Computed values

YSrNaI6 [#163] | DFT-PBE | bulk modulus B0 11 GPa
Hf2Lu2S3 [#164], spin-restricted | DFT-PBE | bulk modulus B0 109 GPa
Cr2LaB6 [#71] | DFT-PBE | bulk modulus B0 226 GPa
brownmillerite-type AlMnSr2O5 | DFT (r2SCAN) | bulk modulus B0 131 GPa
PdOs5Re4 [#38] | DFT (r2SCAN) | bulk modulus B0 392 GPa
CaMoO4 [P4/nbm] | DFT (r2SCAN) | bulk modulus B0 84 GPa [expt.: CaMoO4 (I41/a): bulk modulus 82 GPa (high-pressure X-ray diffraction)]
CrMn2NaO6 [#8] | r2SCAN+rVV10 | bulk modulus B0 73 GPa
SnP2O6Cl2 [P-3] | r2SCAN+rVV10 | bulk modulus B0 15 GPa
Sn2Ta [#70] | DFT-PBE | bulk modulus B0 103 GPa
HgTlCl3 [#221] | r2SCAN+rVV10 | bulk modulus B0 39 GPa
Zr9Be8Si4Te3 [P-62m] | DFT (r2SCAN) | bulk modulus B0 123 GPa
LuPS [Pnma] | DFT (r2SCAN) | bulk modulus B0 99 GPa
Os2GdSi2 [#139] | DFT (r2SCAN) | bulk modulus B0 171 GPa
Ta2BaNaO6 [#194] | DFT (r2SCAN) | bulk modulus B0 161 GPa
Bi4Au4Gd3 [#215] | DFT (r2SCAN) | bulk modulus B0 60 GPa
NiFeB2 [#38] | DFT (r2SCAN) | bulk modulus B0 262 GPa
Ga2Hf6CN [#225] | DFT (r2SCAN) | bulk modulus B0 160 GPa
Cu3Gd [#63] | DFT-PBE | bulk modulus B0 89 GPa
ReTa3 [#225] | DFT (r2SCAN) | bulk modulus B0 250 GPa
AlScGdLi [#216] | DFT (r2SCAN) | bulk modulus B0 54 GPa
ZnIr2Mo [#187], spin-restricted | DFT-PBE | bulk modulus B0 241 GPa
ZrScP [#62] | DFT (r2SCAN) | bulk modulus B0 108 GPa
LaFe3CoB4 [Pc] | DFT (r2SCAN) | bulk modulus B0 164 GPa
VBiCa2O6 [#36] | r2SCAN+rVV10 | bulk modulus B0 78 GPa
Sn2CdAg2Pd5 [#166] | DFT (r2SCAN) | bulk modulus B0 135 GPa
LBO (lithium triborate) | r2SCAN+rVV10 | bulk modulus B0 91 GPa
PbAgI3 [#11] | r2SCAN+rVV10 | bulk modulus B0 15 GPa
orthorhombic lutetium nickelate | DFT (r2SCAN) | bulk modulus B0 208 GPa
Al2Pt3Ce [#191] | DFT-PBE | bulk modulus B0 146 GPa
LaCd5Sb4 [P-3m1] | DFT (r2SCAN) | bulk modulus B0 44 GPa
EuTl2 [P63/mmc] | DFT (r2SCAN) | bulk modulus B0 38 GPa
EuAg2RbTe4 [#99] | r2SCAN+rVV10 | bulk modulus B0 35 GPa